GaBSb₂ (space group R3m, No. 160) was studied in vdW-DF-C09, where its volume equals 24 Å³ per atom.
MnFe₄Pd₂Ni₃ (space group P4mm, No. 99) (uniaxial strain ∥ [100]: +0.75%) was studied in PBE, where its magnetization M equals 1.7 μB per atom.
Within PBE, WC-type niobium nitride is found to have a lowest Γ-point phonon frequency excluding acoustic modes (imaginary reported as negative) of 500.8 cm⁻¹.
Within PBE, ordered AlAs₀.₅Sb₀.₅ (space group P3m1, No. 156) (+4.5% uniaxial deformation along [11̄00], cell otherwise fixed) is found to have an elastic strain energy of 16.15 meV/atom and a σ_uniaxial (tensile > 0) of 4.132 GPa.
Within rev-vdW-DF2, Hf₂ZrSe₆ (space group P3̄m1, No. 164) (-0.8% isotropic strain within the (0001) plane) is found to have an elastic strain energy of 1.421 meV/atom and a mean in-plane stress σ∥ (positive = tensile) of -1.142 GPa.
W₂IrPt (space group Pmm2, No. 25) (uniaxial strain ∥ [010]: +3%) was studied in r²SCAN, where its volume equals 15 Å³ per atom.
Within r²SCAN, SrAl₄ (space group I4/mmm, No. 139) (-0.8% isotropic strain within the (100) plane) is found to have a calculated bandgap of 0.0 eV.
Within rigid-ion Morse (force field), pyrite-type germanium dioxide is found to have a longitudinal acoustic velocity (polycrystalline average) of 8.412 km/s, a S-wave velocity of the polycrystalline material of 4.332 km/s and a Debye temperature from elastic constants of 696.2 K. Experimentally, GeO2 (rutile, P42/mnm) has a longitudinal speed of sound of 8.56 km/s (298 K) and a transverse speed of sound of 4.85 km/s (polycrystal). Experimentally, GeO2 (tetragonal, P42/mnm) has a Debye temperature of 870 K.
Within HSE06@PBE, ordered Na₀.₅Li₀.₅YSe₂ (space group Cm, No. 8) (lattice fixed to that of NaLiY₂S₄) is found to have a calculated direct band gap of 2.116 eV.
Within PBEsol, Rb2AgTiF6 (space group Fm-3m) is found to have an E_f of -2.7 eV atom⁻¹.
ScCo2 (space group Fd-3m) was studied in PBE, where its E_f equals -0.4 eV atom⁻¹. In experiments on it, the formation enthalpy is -97.49 kJ/mol (powder, direct synthesis calorimetry).
NaAgB2Se4 (space group I422) (at 2 GPa) was studied in HSE06@PBE, where its calculated bandgap equals 1.7 eV.